Computed values

DD-RSH-CAM gives B6 N1 P5 [Pmm2] (+3% biaxial strain in the (001) plane) a computed bandgap energy of 1.54 eV.

PET-OMat-S (machine-learned potential) predicts that K1 Sc1 Te2 [R-3m] (remark: without LO-TO splitting) has a highest Γ-point phonon frequency of 225 cm^-1.

GFN1-xTB (tight binding) predicts that AlB5N3P3 [Amm2] has an average volume per atom of 13.4 Å³/atom.

SCAN predicts that In4 La1 Rh2 Y1 [C2/m] (at 4.5 GPa) has a density of states within about 0.4 eV of the Fermi energy of 0.453 states/eV per atom.

r²SCAN predicts that cadmium germanium diphosphide chalcopyrite (+4.5% biaxial strain in the (001) plane) has an average volume per atom of 23.2 Å³/atom. Experiment gives unstrained CdGeP2 (I-42d) a volume of 22.15 Å³/atom (diffraction).

r²SCAN predicts that Co4 Ga1 [I4/m] (spins ferromagnetic) has a computed bandgap energy of 0.00 eV.

PBEsol gives permingeatite (Cu3SbSe4) (-2.25% biaxial strain in the (110) plane, other dimensions held) a density of states within about 0.2 eV of the Fermi energy of 0.286 states/eV per atom, a strain energy of 11.70 meV atom⁻¹ and a direction-averaged in-plane stress σip (positive for tension) of -3.824 GPa.

optPBE-vdW predicts that Al2 Ba1 In6 [P4/mmm] has an average volume per atom of 28.2 Å³/atom.

PBEsol gives Ba2 Ir3 Pt1 [Cm] a heat of formation of -0.20 eV per atom.

r²SCAN gives Cd3S2Te [Cm] (+1.5% biaxial strain in the (001) plane) an electron effective mass of 0.12 m_0.

OFR2 predicts that Co1 Ga1 Ru1 Ta1 [F-43m] (+1% biaxial strain in the (111) plane) has a magnetization M of 0.25 μB per atom.

evGW0@r2SCAN gives Al1 F6 Sb1 [R-3] a computed minimum vertical band gap of 7.992 eV.